Computed values

formula; space group; system; functional; remark; result; observed
O4TiV; P-421m, no. 113; -; PBEsol; -; "lattice parameter a 4.558 Å; cell parameter along the c axis 5.764 Å"; -
C2Cs2Pt; P-3m1, no. 164; -; PBE; -; "lattice parameter a 5.744 Å; cell parameter along the c axis 5.256 Å; density ρ 5.362 g/cm3; average nearest-neighbour interatomic distance 2.253 Å; average distance from Cs to its 15 nearest neighbors 3.847 Å"; a = 5.63, c = 5.229 Å (diffraction)
FeMnNi2; I-4m2, no. 119; -; r2SCAN; -; "density of electronic states g(E) within roughly 0.2 eV on either side of the Fermi level 0.446 states/eV per atom; Fermi velocity averaged over the Fermi surface 4.819 10⁵ m/s; spin polarization P close to the Fermi level -35.52 %; largest local magnetic moment (spin contribution) 3.641 μB"; -
Fe2CoNi; Pmmm; (110) surface, 6.2 Å film; PBE; -; work function φ 4.81 eV; -
ordered Li2La2Si0.5Ge2.5; Cm, no. 8; -; HSE06; -; theoretical bandgap energy 0.00 eV; -
ordered W0.75Mo0.25Se1.75Te0.25; P3m1, no. 156; neutral interstitial tellurium, 36 atoms per supercell; PBE0@PBE; doubtful: the cells may differ in a second way, such as a distortion that only some of them made, so their differences needn't come from the stated change; "theoretical largest energy gap near the Fermi level 1.506 eV; theoretical electronic gap between occupied and empty levels 1.506 eV"; -
ordered Ge0.5Si0.5O2; I-4, no. 82; aluminum substituting for silicon, (001)-oriented, in-plane biaxial strain of +2.25%, 1 of 4 sites doped; HSE06; -; "theoretical largest energy gap near the Fermi level 5.485 eV; theoretical electronic gap between occupied and empty levels 0.000 eV; total spin moment m_s of the cell 1 μB; largest local magnetic moment (spin contribution) 0.206 μB"; -
NiPtSi2Ti2(010) surface; P21/m, no. 11; thickness t = 5.6 Å; PBEsol; -; "average nearest-neighbour interatomic distance 2.377 Å; distance between the top and bottom atomic planes of the slab 4.011 Å; shortest nearest-neighbor distance 2.163 Å"; -
ordered NaAuTe0.5Se0.5; Amm2, no. 38; -; MACE-MPA-0 (machine-learned potential); doubtful; ΔH_f -0.55 eV per atom; -
InTe (indium monotelluride); P63/mmc, no. 194; 2D sheet, 1-layer; PBE+D3(BJ); -; ΔH_f -0.19 eV per atom; -
In4TeSeS2; Pm; sheet, 2 layers; rev-vdW-DF2; -; electron effective mass m* 0.17 m0; -
NiPt3Si8Ti4; Pm, no. 6; neutral vacancy on the titanium sublattice (next to 2 Pt and 6 Si), 32-atom cell, chemical potentials of the pure elements; PBE; -; formation energy 1.92 eV; -
InN; F-43m; Pb substituting for In, 1 in 16; r2SCAN+D3(BJ); doubtful: it includes the strain energy of another functional's geometry; energy of substitution 1.81 eV; -
Cs2PdCl4 (cesium tetrachloropalladate(II)); P4/mmm, no. 123; -; PBE0@PBE; -; "theoretical largest energy gap near the Fermi level 4.156 eV; theoretical electronic gap between occupied and empty levels 4.156 eV"; -
monoclinic cobalt monogermanide; -; -; PBE; doubtful: it includes the strain energy of another functional's geometry; ΔH_f -0.21 eV per atom; -
Bi3SbSe2Te4; -; 2D sheet; PBE+D3(BJ); doubtful; ionization potential (IP) 5.68 eV; -